Simulation summary

With DFT (PBE), we obtain for yttrium gallium oxide (YGaO3) [No. 12] a density of 5.296 g/cc, a mean NN distance of 2.024 Å, a lattice constant a of 11.48 Å, a length of lattice vector b of 3.303 Å, a lattice parameter c of 7.072 Å and a β angle of the conventional unit cell of 104.9 °. With PW91, we obtain for WFeZn2 intermetallic [No. 123] (keeping the CrFeZn2 lattice) a magnetic moment of 0.5 Bohr magnetons per atom. With r²SCAN+rVV10, we obtain for LaGaAl2O6 [R3] an E_f of -3.1 eV per atom. With r2SCAN meta-GGA, we obtain for rubidium indium sulfide (RbInS2) [No. 140] a frequency of the lowest Γ-point optical mode (negative values denote imaginary frequencies) of 62.28 cm^-1, a one-third of the trace of the high-frequency dielectric tensor of 4.355, a long-wavelength refractive index n_∞ averaged over polarisation directions of 2.087 and a birefringence n_∥ − n_⊥ relative to the optic axis of 0.281. Calculations on europium digermanide [No. 191] (+1% equibiaxial strain in (0001)) with DFT-LDA yield a V/N of 22 Å3/atom. With DFT (PBEsol), we obtain for rutile vanadium dioxide (remark: without LO-TO splitting) a highest phonon wavenumber at q = 0 (without LO–TO splitting) of 697 cm^-1. Experiment gives VO2 (low-temperature phase, P21/c) a highest zone-centre phonon of 710 cm⁻¹ (infrared-active, E perpendicular to a_m, infrared spectroscopy). With rVV10, we obtain for cadmium oxide [No. 129] (remark: doubtful) a V/N of 15 Å3/atom. In experiments on CdO (Fm-3m), the volume is 12.95 Å³/atom (diffraction). Calculations on SiC [P63/mmc] with MACE-MPA-0 (machine-learned potential) yield an E_f of 0.6 eV per atom. Experiment gives SiC (3C, F-43m) a formation enthalpy of -62.7 kJ/mol (298 K). Calculations on CuW intermetallic [No. 123] with r2SCAN meta-GGA yield a V/N of 14 Å3/atom. Calculations on Ru2PtNi [P3m1] with DFT-LDA (remark: doubtful: it includes the strain energy of another functional's geometry) yield an E_f of 0.1 eV per atom. With DFT (PBE), we obtain for MgZnSiO4 [No. 12] (-3% [010] uniaxial strain, lateral dimensions fixed) an E(ε) − E(0) of 5.820 meV/atom and a uniaxial stress σ (positive in tension) of -5.597 GPa. Calculations on benitoite-type BaTiSi3O9 (+1% equibiaxial strain in (10-10)) with r2SCAN meta-GGA yield a lattice parameter c of 9.906 Å, a density of 3.606 g/cc, a mean NN distance of 1.727 Å, a shortest Ba–neighbor distance in the first coordination shell of 2.776 Å, a first-shell Ba bond distance (max.) of 2.804 Å and an ε_⊥ (normal to the (10-10) plane) of -0.776 %. In the lab, unstrained BaTiSi3O9 (P-6c2) shows a = 6.61, c = 9.73 Å. In the lab, unstrained BaTiSi3O9 (benitoite, P-6c2) shows a density of 3.6 g/cm³ (from specific gravity). Calculations on tungsten dioxide [No. 136] (keeping the MnO2 lattice) with DFT (PBEsol) yield a mean NN distance of 1.819 Å and an average of the 6 shortest interatomic distances from the W site of 1.877 Å. With PET-OMAD-S (machine-learned potential), we obtain for tantalum vanadium tungsten nitride (TaVWN3) [No. 38] a frequency of the lowest Γ-point optical mode (negative values denote imaginary frequencies) of 129.9 cm^-1. Calculations on Mn2BO3F [Pnma] with PBE+U yield a magnetic moment of 0.0 Bohr magnetons per atom. Calculations on Sn4S5Se3 [No. 160] with MACE-MPA-0 (machine-learned potential) yield a frequency of the lowest Γ-point optical mode (negative values denote imaginary frequencies) of 53.47 cm^-1. With PBE+D3(BJ), we obtain for SnNbS2Se2 [No. 156] a V/N of 22 Å3/atom. With DFT (PBE), we obtain for a sheet of RuFeBr6 (-1.6% biaxial strain in its plane) (remark: doubtful) an electron work function of 5.7 eV. Calculations on Mg2GeSiO6 [No. 146] (+4.5% shear, axes [11-20] and [0001]) with DFT (PBE) yield a computed E_gap of 4.4 eV. Calculations on NaLa4MnO8 [Cmmm] with PBE+U yield a V/N of 14 Å3/atom. With DFT (PBEsol), we obtain for scandium gallium aluminum oxide (Sc2GaAlO6) [No. 187] (uniaxially strained by -0.8% along [0001]) a m_e* of 0.54 mₑ. With DFT (PBEsol), we obtain for HfSi5N8 [No. 6] an orientationally averaged effective hole mass (harmonic average) of 1.187 mₑ. With DFT (PBEsol), we obtain for GaBPAs [No. 160] a V/N of 17 Å3/atom. Calculations on rhombohedral antimony selenide with DFT-LDA yield a G_VRH of 29.86 GPa, a Hill-averaged Young's modulus of 74.12 GPa, an elastic tensor component C11 of 103.0 GPa, an elastic tensor component C12 of 29.18 GPa, an elastic tensor component C13 of 30.72 GPa and an elastic tensor component C33 of 57.50 GPa. With DFT (PBEsol), we obtain for Mo3Pt intermetallic [No. 221] a computed E_gap of 0.0 eV. Experiment gives Mo3Pt (A15, Pm-3n) a band gap of 0 eV (a metal, no gap). With GW (G0W0@PBE), we obtain for rhombohedral potassium niobate (+1% [11-20] uniaxial strain, lateral dimensions fixed) a computed minimum vertical band gap of 4.909 eV. With r2SCAN meta-GGA, we obtain for Hf4TiC2N3 [No. 160] (+1.5% [0001] uniaxial strain, lateral dimensions fixed) a mean NN distance of 2.249 Å, a shortest Ti–neighbor distance in the first coordination shell of 2.201 Å and a first-shell Ti bond distance (max.) of 2.232 Å. Calculations on NaCl-type tin telluride with DFT (PBE) yield a polycrystalline longitudinal elastic wave velocity v_l of 3.607 km s⁻¹, a shear sound speed (polycrystalline) of 2.066 km s⁻¹ and a Debye temperature derived from elastic moduli of 213.6 K. In the lab, it shows a longitudinal speed of sound of 3250 m/s (ultrasonic pulse echo), a transverse speed of sound of 1838 m/s and a Debye temperature of 132 K (cubic). Calculations on InBSb2 [No. 160] (P = 2 GPa) with DFT (PBEsol) (remark: doubtful) yield a D(E) averaged from about 0.2 eV below to about 0.2 eV above E_F of 0.430 states/eV per atom. With revPBE, we obtain for titanium niobium carbide (TiNbC2) [No. 123] (P = 3 GPa) a V/N of 11 Å3/atom. Calculations on a sheet of SnNBr with HSE06@PBE yield an ionization potential of 7.0 eV. With DFT (PBEsol), we obtain for MgZnSi2O6 [No. 146] an E_f of -2.5 eV per atom.